Within DFT (PBEsol), Al substituting for Ga (site 2 of 3) in InGa3B2P6 (P3m1) (1 in 9) is found to have a lattice constant a of 3.655 Å, a lattice constant c of 18.57 Å, a mean distance from the doped site to its 4 nearest neighbours of 2.309 Å and a change in volume per atom of 0.145 %.
Within DFT (PBE), CaLa<sub>2</sub>SnO<sub>6</sub> (R-3) is found to have a lattice constant a of 6.011 Å and a lattice constant c of 14.38 Å.
Within DFT (PBEsol), Mg<sub>2</sub>AsCl (P3m1) (with -1.2% equibiaxial strain parallel to (0001) in the ordered crystal's frame) is found to have a lattice constant a of 3.984 Å and a lattice constant c of 6.536 Å.
Within DFT (PBE), a gallium-for-zinc substitution in ZnO (F-43m) (1 out of 16) is found to have a lattice constant a of 4.626 Å, a mean distance from the doped site to its 4 nearest neighbours of 1.904 Å and a change in volume per atom of 0.620 %.
A germanium-for-aluminum substitution (site 3 of 5) in GaAl<sub>5</sub>N<sub>6</sub> (P3m1) (1 out of 20) was studied in DFT (PBEsol), where its lattice constant a equals 3.135 Å, its lattice constant c equals 15.13 Å, its mean distance from the doped site to its 4 nearest neighbours equals 1.967 Å and its change in volume per atom equals 1.126 %.
Within r2SCAN+rVV10, Ge<sub>4</sub>S<sub>2</sub>SeTe (Pm) is found to have a lattice constant a of 4.582 Å, a lattice constant b of 3.795 Å, a lattice constant c of 10.93 Å and a β of the conventional cell of 90.09 °.
Within rev-vdW-DF2, a titanium-for-antimony substitution (site 1 of 2) in GeSb<sub>2</sub>Se<sub>4</sub> (R3m) (doped with 25% titanium) is found to have a lattice constant a of 3.923 Å, a lattice constant c of 39.57 Å, a mean distance from the doped site to its 6 nearest neighbours of 2.673 Å and a change in volume per atom of -3.322 %.
Measurements on Ni3Te2 (P21/m) find a = 7.538, b = 3.793, c = 6.088 Å (database entry of the structure in J. Alloys Compd. 376, on the paper's own axes). Ni3Te2 (P21/m) was studied in DFT (PBEsol), where its lattice constant a equals 6.014 Å, its lattice constant b equals 3.746 Å, its lattice constant c equals 7.425 Å, its density equals 8.566 g/cm³, its mean distance to the nearest neighbour equals 2.510 Å and its β of the conventional cell equals 91.76 °.
Within DFT (PBEsol), Ag substituting for Cd in CdGa2GeN4 (I-4) (under +1.5% of biaxial strain in the (001) plane, 1 in 4) is found to have a lattice constant a of 4.660 Å, a lattice constant c of 9.080 Å, a mean distance from the doped site to its 4 nearest neighbours of 2.219 Å and a change in volume per atom of 0.025 %.
TiTaCAl (R3m) was studied in DFT (PBE), where its lattice constant a equals 3.065 Å, its lattice constant c equals 21.09 Å, its density equals 7.775 g/cm³, its mean distance to the nearest neighbour equals 2.324 Å and its shortest distance between two atoms equals 2.107 Å.
SnCdTe<sub>2</sub> (R-3m) was studied in DFT (PBEsol), where its lattice constant a equals 4.353 Å, its lattice constant c equals 20.98 Å, its density equals 7.039 g/cm³, its mean distance to the nearest neighbour equals 3.037 Å and its shortest distance between two atoms equals 3.011 Å.
A tin-for-gallium substitution in GaAlO<sub>3</sub> (R3c) (1 out of 8) was studied in DFT (PBEsol), where its lattice constant a equals 4.945 Å, its lattice constant c equals 13.25 Å, its mean distance from the doped site to its 6 nearest neighbours equals 2.173 Å and its change in volume per atom equals 2.588 %.
Within DFT (r2SCAN), Ge<sub>4</sub>Si<sub>3</sub>C (P3m1) is found to have a lattice constant a of 3.747 Å and a lattice constant c of 12.42 Å.
Mo<sub>4</sub>S<sub>2</sub>Se<sub>5</sub>Te (P3m1) was studied in PBE+D3(BJ), where its lattice constant a equals 3.267 Å and its lattice constant c equals 25.32 Å.
Sn substituting for Sb in InAlNSb (R3m) (1 in 7) was studied in DFT (PBE), where its lattice constant a equals 3.898 Å, its lattice constant c equals 20.19 Å, its mean distance from the doped site to its 4 nearest neighbours equals 2.721 Å and its change in volume per atom equals -0.590 %.
A niobium-for-hafnium substitution in Hf<sub>2</sub>TiN<sub>3</sub> (I4/mmm) (1 out of 10) was studied in DFT (PBEsol), where its lattice constant a equals 3.119 Å, its lattice constant c equals 13.23 Å, its mean distance from the doped site to its 6 nearest neighbours equals 2.229 Å and its change in volume per atom equals -0.536 %.
Within rev-vdW-DF2, a bismuth-for-tellurium substitution (site 2 of 3) in Mo<sub>2</sub>SeTe<sub>3</sub> (P3m1) (doped with 8.33% bismuth) is found to have a lattice constant a of 3.477 Å, a lattice constant c of 13.72 Å, a mean distance from the doped site to its 3 nearest neighbours of 2.888 Å and a change in volume per atom of -0.469 %.
A nitrogen-for-carbon substitution in CrCTe (Pmn2<sub>1</sub>) (doped with 25% nitrogen) was studied in DFT (PBE), where its lattice constant a equals 3.379 Å, its lattice constant b equals 4.796 Å, its lattice constant c equals 5.780 Å, its mean distance from the doped site to its 4 nearest neighbours equals 2.099 Å and its change in volume per atom equals 0.531 %.
A sheet of Ge3H was studied in DFT (PBEsol), where its lattice constant a equals 4.013 Å and its height between the outermost atoms equals 10.42 Å.
Within DFT (PBE), Co<sub>3</sub>NiSi<sub>4</sub> (R3) is found to have a lattice constant a of 6.277 Å, a lattice constant c of 7.726 Å, a density of 6.572 g/cm³, a mean distance to the nearest neighbour of 2.325 Å and a mean distance from Ni to its 13 nearest neighbours of 2.545 Å.
ZrTi<sub>3</sub>N<sub>4</sub> (Pm-3m) was studied in DFT (r2SCAN), where its lattice constant a equals 4.349 Å.
Within DFT (PBEsol), a silver-for-gold substitution (site 2 of 2) in Au<sub>3</sub>Cu<sub>3</sub>Sn<sub>2</sub> (Amm2) (doped with 16.7% silver) is found to have a lattice constant a of 4.343 Å, a lattice constant b of 6.048 Å, a lattice constant c of 10.05 Å, a mean distance from the doped site to its 12 nearest neighbours of 2.878 Å and a change in volume per atom of -0.283 %.
In the lab, FeVO4 (Cmcm) shows a = 5.628, b = 8.272, c = 6.112 Å (diffraction, on the paper's own axes). Within DFT (PBE), CrVO4-type FeVO<sub>4</sub> (remark: not the ground state) is found to have a lattice constant a of 5.673 Å, a lattice constant b of 8.381 Å and a lattice constant c of 6.231 Å.
MoFePt<sub>2</sub>Sn<sub>2</sub> (R3m) was studied in DFT (PBE), where its lattice constant a equals 4.364 Å and its lattice constant c equals 21.72 Å.